compound	symmetry	system	expt.	theory	remark	calculated min. direct gap [eV]
CaMg2Sb2	P-3m1	-1.2% uniaxial strain along [1-100]	-	PBE+D3	-	1.408
AlInO3	R3c	+4.5% biaxial strain in the (11-20) plane, other dimensions held	-	HSE06 hybrid DFT	-	3.610
MoW3S5Se3	Cm	-	-	r2SCAN meta-GGA	-	1.467
GaS	R-3m	-3% uniaxial strain along [1-100], other dimensions held	GaS (3-layer polytype, R-3m): band gap 2.55 eV (film, room-temperature photoluminescence)	HSE06@PBE	-	2.591
HfSO5	Pnma	-	-	DFT (PBE)	-	4.242
LiSbO2	R-3m	-	-	DFT-LDA	-	1.145
beta-InSe	-	-	band gap 1.34 eV (as the energy of the lowest free exciton, at 17 K, by optical absorption, on a single crystal)	HSE06 hybrid DFT	-	1.012
GeSi5N8	R-3m	at 6 GPa	-	HSE06@PBE	-	3.808
SnHfO4	R-3m	at 7.5 GPa	-	HSE06@PBE	-	4.641
SnSi3	R3m	-	-	DFT (PBEsol)	doubtful: the gap is so narrow that the bands may be crossed or inverted	0.340
GeSb2S4	-	free-standing 2D crystal	-	HSEsol	-	0.651
Ca2PCl	P3m1	-	-	GW (G0W0 from PBEsol)	-	2.910
zinc-blende GaAs	F-43m	+1.5% biaxial strain in the (001) plane	unstrained GaAs (F-43m): band gap 1.43 eV (bulk)	HSE06@PBE	-	0.975
GaIn4P5	Imm2	-	Ga0.2In0.8P (alloy, F-43m): band gap 1.54 eV (single crystal, 300 K, direct, absorption)	HSE06 hybrid DFT	-	1.643
AlIn3P4	P-43m	+2.4% biaxial strain in the (001) plane, other dimensions held	AlIn3P4 (alloy, P63mc): band gap 2.05 eV (nanostructure, 300 K, cathodoluminescence)	GW (G0W0 from PBEsol)	-	1.308
Al2GaInN4	Cm	-1.2% uniaxial strain along [010]	-	DFT-LDA	-	1.883
MoTeSe	R3m	-	-	optB88-vdW	-	1.168
B2 RbCl	-	+3% biaxial strain in the (111) plane, other dimensions held	unstrained RbCl (rocksalt, Fm-3m): band gap 8.2 eV (80 K, direct, Γ15(3/2)-Γ1 interband threshold, optical absorption)	HSE06 hybrid DFT	-	5.918
LiBr	F-43m	-	LiBr (NaCl structure, Fm-3m): band gap 7.6 eV	GW (G0W0 from PBE)	-	7.404
AlB3N4	P-6m2	at 4 GPa	-	GW (G0W0 from PBEsol)	-	3.843
HgCd5S6	Cm	-	-	r2SCAN meta-GGA	-	1.190
Al2GaP3	P3m1	-1% biaxial strain in the (11-20) plane	-	DFT-LDA	-	1.879
Sn2STe	-	free-standing 2D crystal, +1% biaxial strain in its plane	-	HSE06@PBE	-	0.889
Zn2Pb2STe3	Pm	-	-	DFT (PBEsol)	-	0.342
ScAuSe2	P3m1	-	-	PW91	doubtful: it relaxed to a cell whose proportions differ from the given one's by over 8%	0.127
monoclinic ZrO2	P21/c	+2.25% biaxial strain in the (001) plane	unstrained ZrO2 (monoclinic, P21/c): smallest direct gap 5.3 eV (electron energy loss spectroscopy)	r2SCAN meta-GGA	-	4.069
Li6PBi	P-6m2	-	-	DFT (PBEsol)	doubtful: the gap is so narrow that the bands may be crossed or inverted	1.062
Y2PF3	Cmmm	at 6 GPa	-	r2SCAN meta-GGA	-	1.161
GaAl3N4	Pm	-3% uniaxial strain along [100]	Al0.75Ga0.25N (alloy, wurtzite, P63mc): band gap 5.25 eV (film, 300 K, deep-UV photoluminescence)	PBE+D3(BJ)	-	3.411
Pt3SeS5	-	sheet, +2.25% biaxial strain in its plane	-	GFN1-xTB (tight binding)	-	1.345
AlGa2As3	P3m1	-1.6% biaxial strain in the (10-10) plane	-	TASK	-	1.596
Sb2AlP2As	P3m1	-	-	r2SCAN meta-GGA	doubtful: the gap is so narrow that the bands may be crossed or inverted	0.354